Simulation summary

formula	space group	system	functional	remark	result	expt.
Ba3PtZn2	Pnma	-	r²SCAN	-	K_0 16 GPa	-
MgHgZn2Se4	I-42m	-	r2SCANh	-	E_form -0.89 eV per atom	-
(001) Ti5VIr6 surface	No. 71	-	r²SCAN	-	electron work function 4.56 eV	-
(100) FeCo5Ga2 surface	No. 139	-	r²SCAN	-	electron work function 4.78 eV	-
Co8Ni23Os	No. 123	-	r²SCAN	-	E_form 0.04 eV per atom	-
Sr2Cu3	No. 63	-	r²SCAN	-	net magnetization 0.00 μB per atom	-
(001) LaSbS3 surface	No. 33	-	r²SCAN	-	specific surface energy 0.34 J/m^2	-
Ti2Rh3Cu	P4/mmm	-	r²SCAN	-	ρ_calc 9.25 g/cc; formation energy ΔE_cp relative to the most competing phases 24 meV atom⁻¹; cohesive energy per atom 5.63 eV per atom; Fermi-level density of states 0.40 per eV per atom	-
CdMn7O12	Im-3	neutral O vacancy, O-rich	r²SCAN	-	E_form 3.67 eV	-
Tl2CdTe2	No. 14	-	r2SCAN+rVV10	-	elastic shear modulus 11 GPa; tensile modulus 27 GPa	-
Ag2MoBr6	No. 148	-	r2SCAN+rVV10	-	net magnetization 0.22 μB per atom	-
La2InO2	No. 139	-	r²SCAN	-	degree of elongation of the equilibrium particle shape 1; Wulff shape flatness 1.219; weighted surface energy of the Wulff shape 0.70 J/m^2; formation energy of a 5-nanometer particle -2.520 eV per atom	-
M'-yttrium tantalate	-	-	G0W0 with spin-orbit coupling	-	calculated energy band gap 6.28 eV	optical gap 5.1 eV (at an unstated temperature, from absorption and luminescence, on a powder)
silicon monoselenide (SiSe)	No. 36	-	HSE06	-	calculated energy band gap 1.03 eV	-
Ba2ZnMoO6	R-3m	-	r2SCAN+U	-	net magnetization 0.00 μB per atom	-
(111) ZrNi2Rh surface	No. 123	-	r²SCAN	-	electron work function 4.51 eV	-
Sr8CaHg7S16	No. 2	-	r²SCAN	-	optical dielectric constant calculated with r2SCAN 5.18	-
NaAg3TiTe4	P-43m	-	r2SCAN+rVV10	-	net magnetization 0.00 μB per atom	-
Zn12SnSi5O24	No. 1	-	r2SCANh	-	E_form -2.17 eV per atom	-
cesium hexafluorohafnate (Cs2HfF6)	No. 164	-	r2SCAN+rVV10	-	ρ_calc 5.48 g/cc; formation energy ΔE_cp relative to the most competing phases -40 meV atom⁻¹; cohesive energy per atom 5.27 eV per atom	-
La5Sn2Te2	No. 64	-	r²SCAN	-	maximum local magnetic moment 0.28 μB; magnetic polarization J 0.00 T; absolute DOS spin polarization at E_F 0.00 %; E(lowest non-FM order) − E(FM) -14 meV per magnetic atom	-
(1-12) LaNi2SbO6 surface	No. 2	-	r2SCAN+U+rVV10	-	specific surface energy 1.19 J/m^2	-
lanthanum tantalate (LaTaO4)	No. 125	-	HSE06	-	calculated smallest direct gap 6.04 eV; calculated E_g^SOC 5.88 eV; ρ_calc 7.66 g/cc; formation energy ΔE_cp relative to the most competing phases 38 meV atom⁻¹	-
AgAuTeS3	No. 14	-	r2SCANh	-	cell volume per atom 26.3 Å3/atom	-
LaGaTe2	Pmc21	(010) surface	r²SCAN	-	specific surface energy 0.34 J/m^2	-
SrCu2O2	No. 141	spin-unpolarized	r²SCAN	-	ρ_calc 5.62 g/cc; cohesive energy per atom 4.57 eV per atom	SrCu2O2 (I41/amd): density 5.51 g/cm³ (single crystal, direct density measurement)
La3AlO6	Cmc21	(110) surface	the study of adsorption in HSE06 (starting from r2SCAN's structures)	-	HSE06 adsorption energy of OH 1.25 eV	-
orthorhombic zinc tin nitride	No. 33	-	r2SCAN+rVV10	-	K_0 155 GPa	-
(501) TaW4 surface	No. 87	-	r²SCAN	-	specific surface energy 3.68 J/m^2	-
LiTlTe2	No. 122	-	r2SCAN+rVV10	-	relative area of the {001} form in the equilibrium morphology 8 %	-
ordered In0.5Al0.5N	No. 156	-	DD-r2SCANH with spin-orbit coupling	-	DD-r²SCANH E_g(min. direct) − E_g(fundamental) 0.00 eV	-
(110) CdAu4Ge2S7 surface	No. 9	-	r²SCAN	perhaps lowered by a distortion	specific surface energy 0.21 J/m^2	-